Benchmark for CuV2S4 (Fd-3m)

Band gap
- calculated, PBE0: 0.00 eV
- calculated, r2SCAN meta-GGA: 0.00 eV
- calculated, RPBE: 0.00 eV
- calculated, B3LYP: 0.00 eV
- calculated, DFT-LDA: 0.00 eV
- calculated, vdW-DF3-opt2: 0.00 eV
- calculated, HSE06 hybrid DFT: 0.00 eV
- calculated, rev-vdW-DF2: 0.00 eV
- calculated, revTPSS: 0.00 eV
- calculated, PBE+U: 0.00 eV
- calculated, BEEF-vdW: 0.00 eV
- calculated, DFT (PBEsol): 0.00 eV
- calculated, DFT (PBE): 0.00 eV
- calculated, SCAN: 0.00 eV
- experiment: 0 eV (spinel, a metal, no gap)

Lattice constant a
- calculated, HSE06+D3: 9.769 Å
- calculated, revPBE+D3: 9.637 Å
- calculated, vdW-DF3-opt2: 9.759 Å
- calculated, DFT (PBEsol): 9.706 Å
- calculated, r²SCAN+rVV10: 9.822 Å
- calculated, BEEF-vdW: 9.948 Å
- calculated, r2SCAN meta-GGA: 9.857 Å
- calculated, r²SCANh: 9.887 Å
- calculated, DFT (PBE): 9.836 Å
- calculated, B3LYP: 10.08 Å
- calculated, DFT-LDA: 9.521 Å
- calculated, r²SCAN+D4: 9.821 Å
- calculated, PBE0: 9.921 Å
- calculated, HSE06 hybrid DFT: 9.922 Å
- experiment: 9.824 Å (spinel)
- experiment: 9.808 Å (295 K, powder X-ray diffraction)
- experiment: 9.82 Å (cubic normal spinel, 150 K, synchrotron powder XRD Rietveld)

Density
- calculated, r2SCAN meta-GGA: 4.07 g/cm³
- calculated, DFT (PBEsol): 4.266 g/cm³
- calculated, r²SCAN+rVV10: 4.12 g/cm³
- calculated, DFT (PBE): 4.1 g/cm³
- experiment: 4.12 g/cm³ (spinel, X-ray density)